First-principles data

Task: estimate the r²SCAN result for MgPtSi in Pnma.
Answer: V/N 16 Å3/atom

Q: What does r²SCAN give for GaAlGeSiAs2 in P3m1?
A: The V/N is 22 Å3/atom.

Q: What does r²SCAN give for Ba2TaMoO6 in P4/mmm?
A: The V/N is 14 Å3/atom.

Q: What does r²SCAN+rVV10 give for CIPS (CuInP2S6) in Cc?
A: The V/N is 21 Å3/atom.

Task: estimate the r²SCAN result for NaLiBeF4 in I-4.
Answer: V/N 11 Å3/atom

Task: estimate the r²SCAN result for CaMg$_{2}$ in I4/mmm.
Answer: V/N 28 Å3/atom
Experimentally, CaMg2 (P63/mmc) has a volume of 28.62 Å³/atom (diffraction).

Task: estimate the r²SCAN result for ordered Rb$_{0.25}$K$_{0.75}$HgSbTe$_{2.5}$Se$_{0.5}$ in Pm.
Answer: V/N 38 Å3/atom

Task: estimate the r²SCAN+rVV10 result for AgGa$_{3}$ in P4/mmm.
Answer: V/N 17 Å3/atom